First-principles data

Within MACE-MPA-0+D3(BJ) (machine-learned potential), BaAl₂TiO₆ in R3̄, #148 is found to have a volume of 14 A^3/atom.
InAlP2 in P-4m2 was studied in DFT (PBEsol), where its volume equals 23 A^3/atom.
Within hybrid DFT (HSE06), GaB2NSb2 in P3m1 is found to have a volume of 16 A^3/atom.
Within HSE06+D3, C7H5P in Pc (+1% uniaxial strain along [010]) is found to have a volume of 12 A^3/atom.
Within MACE-MPA-0 (machine-learned potential), Co2NiPtAl4 in Pmm2 is found to have a volume of 13 A^3/atom.
Within DFT (PBEsol), PdNi₂Co₂In in P3m1, #156 is found to have a volume of 13 A^3/atom.
Ti₂Ir₂Co₂CdGa in P4̄m2, #115 was studied in OFR2, where its volume equals 14 A^3/atom.
HfSi₅N₈ in I4̄, #82 (under biaxial strain of +2% in the (001) plane) was studied in DFT (PBEsol), where its volume equals 11 A^3/atom.
In the lab, Ni3Sn (Fm-3m) shows a volume of 13.37 Å³/atom (diffraction). Within DFT (r2SCAN), Ni₃Sn in Pmmn, #59 is found to have a volume of 13 A^3/atom.
Within BEEF-vdW, SrCoPdO6 in P-31m is found to have a volume of 14 A^3/atom.
Experimentally, La (Fm-3m) has a volume of 37.30 Å³/atom (diffraction). Within PBEsol+D3, lanthanum (La) in I4/mmm, #139 is found to have a volume of 32 A^3/atom.
Within WC, AlP in P63/mmc is found to have a volume of 19 A^3/atom.
Within SevenNet-l3i5 (machine-learned potential), FeCo₃Cd₄ in P4/mmm, #123 (remark: doubtful: it relaxed to a cell whose proportions differ from the given one's by over 8%) is found to have a volume of 16 A^3/atom.
Co₅Ru₂ in C2/m, #12 was studied in SevenNet-0 (machine-learned potential), where its volume equals 12 A^3/atom.
CaNaAuGeS4 in C2 (-3% biaxial strain in the (010) plane) was studied in DFT (r2SCAN), where its volume equals 23 A^3/atom.
Within PET-MAD-S 1.6+D3(BJ) (machine-learned potential), C₂As₂F₁₂N₂Te₄ in P2₁/c, #14 (at 1 GPa) is found to have a volume of 17 A^3/atom.